Simulation summary

We ran MACE-MPA-0 (machine-learned potential) on Co6Al2C (P4/mmm) and found that its bulk modulus is 201 GPa.
We ran AM05 on Ti5W3 (Im-3m) and found that its theoretical band gap is 0.00 eV.
When LiInAuSn (F-43m) is calculated with PBEsol, the formation energy is -0.24 eV/atom.
When ScAlIn2N4 (P2/m) (+2% biaxial strain in the (001) plane) is calculated with PBE (remark: without LO-TO splitting), the highest zone-center phonon is 590 cm-1.
We ran PBE on ordered W0.5Mo0.5Co3 (P-6m2) (-1.5% axial strain in the [11-20] direction) and found that its volume is 11.4 Å³/atom.
We ran PBEsol on ordered Si0.5Ge2.5N4 (Pm) (-1% axial strain in the [010] direction) and found that its longest distance from Ge to its first shell of neighbours is 1.872 Å and its mean transverse strain is 0.203 %.
We ran PBE on MgTiB4 (Pmmm) and found that its theoretical band gap is 0.00 eV.
When a sheet of WMoS4 (+3% biaxial strain in its plane) is calculated with HSE06@PBE, the theoretical band gap is 1.79 eV.
When 2H-zinc(II) selenide is calculated with LDA (remark: without LO-TO splitting), the highest zone-center phonon is 222 cm-1. In experiments on ZnSe (zinc blende, F-43m), the highest zone-centre phonon is 205 cm⁻¹ (powder, 300 K, Raman scattering).
When CdZnPt2F12 (P-1) (-4.5% equibiaxial strain in (001), other strain components zero) is calculated with PBE, the energy relative to the unstrained cell is 16.29 meV/atom and the mean in-plane stress, positive in tension is -4.207 GPa.
We ran PBE+D3 on Ga2AsBi (P-4m2) (remark: doubtful: it includes the strain energy of another functional's geometry) and found that its energy relative to the P3m1 structure is -23.54 meV/atom.
We ran LDA on Rb2SeCl3I3 (R3m) and found that its hole mass (harmonic mean over directions) is 0.858 m_e.
When gamma-Si3N4 (Fd-3m) is calculated with LDA, the shear modulus (Hill average) is 268.2 GPa, the Young's modulus (Hill average) is 625.6 GPa, the elastic constant C11 is 551.9 GPa, the elastic constant C12 is 193.0 GPa and the elastic constant C44 is 351.0 GPa. When it is measured, the shear modulus is 148 GPa (γ, spinel, nanoindentation) and the Young's modulus is 583.8 GPa (cubic spinel (gamma), ceramic, Brillouin scattering).
When Cs2CdPbBr6 (P4/mmm) (-1.5% biaxial strain in the (100) plane) is calculated with PBEsol, the volume is 36.0 Å³/atom.
We ran PBEsol on In4O4SSe (Pmmm) and found that its longest distance from In to its first shell of neighbours is 2.230 Å.
When NbP (Pnma) is calculated with r2SCAN, the theoretical band gap is 0.00 eV. In the lab, NbP (non-centrosymmetric tetragonal, I41md) shows a band gap of 0 eV (metallic, no gap).